Compound & Symmetry & System & Method & Result & experiment \\
\hline
ThCr2Si2-type BaRh$_2$As$_2$(101) slab & - & 3.8 Å film & PBEsol & D(E) averaged from about 0.2 eV below to about 0.2 eV above E$_F$ 1.172 states/eV per atom & - \\
In$_2$AlN$_3$(100) slab & Cmc2$_1$ & 10.2 Å film & PBEsol & avg. NN distance r$_{NN}$ 1.965 angstrom; film thickness (nucleus to nucleus) 8.287 angstrom; closest atom–atom distance 1.877 angstrom & - \\
L12 Fe$_3$Ni(111) slab & Pm$\bar{3}$m & 8.1 Å film & PBEsol & WF 5.11 eV & - \\
HfTaTe$_4$ & P2/m & I-for-Te substitution (next to 1 Hf and 2 Ta), 25% I & rev-vdW-DF2 & D(E) averaged from about 0.4 eV below to about 0.4 eV above E$_F$ 0.625 states/eV per atom & - \\
Hf4CN3 & Cmmm & neutral Hf vacancy (next to 2 C and 4 N), 32-atom cell & PBEsol & mean radial displacement of the defect's first coordination shell (positive outward) 0.085 angstrom; maximum host-atom displacement 0.105 angstrom & - \\
ilmenite-type MnGeO$_3$ & R$\bar{3}$ & - & PBEsol & largest atomic spin magnetic moment 4.377 Bohr magnetons & ordered moment 4.6 μB (for Mn, 4.2 K, time-of-flight neutron powder diffraction) \\
MgCd3S4 & P21/m & (010) surface, 5.7 Å film & PBEsol & avg. NN distance r$_{NN}$ 2.601 angstrom; film thickness (nucleus to nucleus) 3.800 angstrom; closest atom–atom distance 2.456 angstrom & - \\
InGaP$_2$ & Amm2 & - & PBE & mean atomic volume 23.5 Å³ per atom & - \\